A neutral vacant magnesium site in B3 magnesium monosulfide (54-atom cell, Mg-rich) was studied in SOGGA11 (remark: doubtful: it includes the strain energy of another functional's geometry), where its E<sub>form</sub> equals 5.9 eV.
K<sub>8</sub>Na<sub>3</sub>Tl<sub>13</sub> (R-3m, no. 166) was studied in r2SCAN+SOC, where its density of states within about 0.4 eV of the Fermi energy equals 0.330 states/eV per atom.
A neutral vacant palladium site in Co<sub>4</sub>PdNi (P-6m2, no. 187) (54-atom cell) was studied in r²SCAN, where its density of states within about 0.4 eV of the Fermi energy equals 0.706 states/eV per atom, its spin polarization P close to the Fermi level equals -59.03 % and its largest atomic spin magnetic moment equals 2.002 μB.
Within HSE06+D3(BJ), a sheet of MoTe<sub>2</sub> (molybdenum(IV) telluride) (P2<sub>1</sub>/m, no. 11) (1 layer) is found to have an electron work function of 4.6 eV. Experiment gives MoTe2 (1T' (monoclinic), P21/m) a work function of 4.5 eV (film, UPS).
A (100) film of CaCo<sub>2</sub>Si<sub>2</sub> (about 10 Å thick) was studied in HISS, where its electron work function equals 4.1 eV.
Mg8NiPd5Cu2 (P2/m) was studied in MACE-MPA-0 (machine-learned potential), where its formation energy from the elements equals -0.5 eV atom⁻¹.
Within HSE12s+SOC, the (110) surface of WIr2Al (P4/mmm) (8.0 Å film) is found to have an electron work function of 4.9 eV.
a (100)-oriented BaCoAuP surface (P4/nmm, no. 129) (7.6 Å film) was studied in PBEsol+DMFT, where its maximum dynamically screened moment of a d shell in the paramagnetic state equals 0.116 μB, its largest equal-time local magnetic moment of any d shell equals 1.373 μB and its quasiparticle mass enhancement equals 1.166.
a (10-10)-oriented Ta<sub>4</sub>W<sub>5</sub> surface (P-3m1, no. 164) (15.7 Å film) was studied in r2SCAN+SOC (remark: doubtful: it includes the strain energy of another functional's geometry), where its surface formation energy equals 3.6 J m-2.
Within GGA-PBEsol, a substitutional bismuth impurity at the tellurium site (site 1 of 2) in Y<sub>4</sub>SiGeTe<sub>2</sub> (P2/m, no. 10) (1 in 8) is found to have a substitutional energy of 1.6 eV.
A substitutional indium impurity at the mercury site in HgSe (mercury(II) selenide) (P4<sub>2</sub>/mnm, no. 136) (1 in 16) was studied in HSE (remark: doubtful: it includes the strain energy of another functional's geometry), where its substitutional energy equals -0.4 eV.
Ti<sub>2</sub>MoCu (Fm-3m, no. 225) was studied in EAM (force field), where its wavenumber of the lowest-lying optical phonon at the Brillouin zone centre (negative if imaginary) equals 193.3 cm^-1.
A neutral vacant strontium site in SrAu<sub>2</sub>AgZn<sub>2</sub> (P-3m1, no. 164) (36-atom cell, from the pure elements) was studied in vdW-DF2 (remark: doubtful: it includes the strain energy of another functional's geometry), where its E<sub>form</sub> equals 2.5 eV.
Sc<sub>6</sub>PdSi<sub>2</sub> (P-62m, no. 189) was studied in GGA-PBEsol (remark: without LO-TO splitting), where its highest-frequency Γ mode without LO–TO splitting equals 299 cm^-1.
Within SCAN+rVV10, a substitutional lutetium impurity at the scandium site (next to 5 As and 1 Te) in Sc<sub>4</sub>As<sub>3</sub>Te (Cmmm, no. 65) (1 in 16) is found to have a density of states within about 0.4 eV of the Fermi energy of 0.285 states/eV per atom.
Within SOGGA, a (010)-oriented NaMn<sub>3</sub>O<sub>6</sub> surface (C2/m, no. 12) (4.2 Å film) is found to have an ionization potential (IP) of 5.1 eV.
Within GGA-PBEsol, a substitutional chlorine impurity at the oxygen site in Na<sub>2</sub>Ba<sub>2</sub>UO<sub>2</sub>S<sub>4</sub> (P-1, no. 2) (1 in 6) is found to have a total magnetization of the cell of 1 μB.
Within r2SCAN+SOC, a (10-11)-oriented Ir<sub>3</sub>Rh<sub>3</sub>Pt surface (R-3, no. 148) (11.2 Å film) is found to have a density of states within about 0.2 eV of the Fermi energy of 1.237 states/eV per atom.
SiGe5O12 (Cm) was studied in HSE (remark: doubtful: it includes the strain energy of another functional's geometry), where its mixing energy relative to SiO<sub>2</sub> and GeO<sub>2</sub> in the Ibam structure equals 3.498 meV atom⁻¹.
Within N12, a substitutional selenium impurity at the sulfur site in BSF (P2<sub>1</sub>/m, no. 11) (1 in 16) (remark: doubtful: it includes the strain energy of another functional's geometry) is found to have a substitutional energy of 0.5 eV.
Within r²SCAN, a neutral Ta vacancy (site 4 of 5) in Ta14WMo (P4/mmm) (32-atom cell, from the pure elements) is found to have an E<sub>form</sub> of 3.4 eV.
A neutral nickel-on-silver antisite in CoNi<sub>2</sub>AgAl<sub>4</sub> (P4/mmm, no. 123) (32-atom cell) was studied in HSE (remark: doubtful), where its total magnetization of the cell equals 6.953 μB.
Ba<sub>2</sub>Cu<sub>3</sub>AgO<sub>4</sub> (C2/m, no. 12) was studied in HSE03 (remark: doubtful: it includes the strain energy of another functional's geometry), where its mixing energy relative to BaAg<sub>2</sub>O<sub>2</sub> and BaCu<sub>2</sub>O<sub>2</sub> in the I41/amd structure equals -2.827 meV atom⁻¹.
Within r²SCAN, Sc<sub>4</sub>FeIn<sub>3</sub> (P4/mmm, no. 123) is found to have a mean atomic volume of 21 Å3/atom.